First-principles data

hexagonal copper(I) ferrite by r2SCAN+U → largest site-resolved magnetic moment 4.00 μ_B, magnetic polarization J 0.00 T, energy advantage of parallel spin alignment over the best alternative arrangement -12 meV per magnetic atom; vs measured: CuFeO2 (delafosite, R-3m): ordered moment = 4.4 μB (for Fe); CuFeO2 (delafossite, rhombohedral, R-3m): saturation moment per atom = 1.25 μB (powder, in a saturating field, 8 K, pulsed-field magnetization)
MoOS3Sr2 (P21, No. 4) by DFT (r2SCAN) → largest site-resolved magnetic moment 1.30 μ_B, magnetic polarization J 0.00 T
S6Sb3V (P21/m, No. 11) by r2SCAN+rVV10 (remark: the magnetic order is undecided) → largest site-resolved magnetic moment 1.71 μ_B, magnetic polarization J 0.10 T, energy advantage of parallel spin alignment over the best alternative arrangement 0.0 meV per magnetic atom
CuPd2Rb2S4 (Fmmm, No. 69) by r2SCAN+rVV10 → largest site-resolved magnetic moment 0.37 μ_B, magnetic polarization J 0.00 T, energy advantage of parallel spin alignment over the best alternative arrangement -10 meV per magnetic atom
Al2Be3Co2Rh4 (I4/mmm, No. 139) by DFT-PBEsol → largest site-resolved magnetic moment 1.59 μ_B, magnetic polarization J 0.00 T, absolute DOS spin polarization at E_F 0.00 %, energy advantage of parallel spin alignment over the best alternative arrangement -7 meV per magnetic atom
BiCoGaO6 (P-31c, No. 163) by r2SCAN+U+rVV10 → largest site-resolved magnetic moment 0.92 μ_B, magnetic polarization J 0.00 T, energy advantage of parallel spin alignment over the best alternative arrangement -5 meV per magnetic atom
BaCu2Fe2Mg2P4 (I4mm, No. 107) by DFT (r2SCAN) → largest site-resolved magnetic moment 2.34 μ_B, magnetic polarization J 0.00 T, absolute DOS spin polarization at E_F 0.00 %, energy advantage of parallel spin alignment over the best alternative arrangement -109.9 meV per magnetic atom
F6Li2Nb (P-31m, No. 162) by DFT (r2SCAN) (remark: the magnetic order is undecided) → largest site-resolved magnetic moment 0.50 μ_B, magnetic polarization J 0.12 T, energy advantage of parallel spin alignment over the best alternative arrangement 0.0 meV per magnetic atom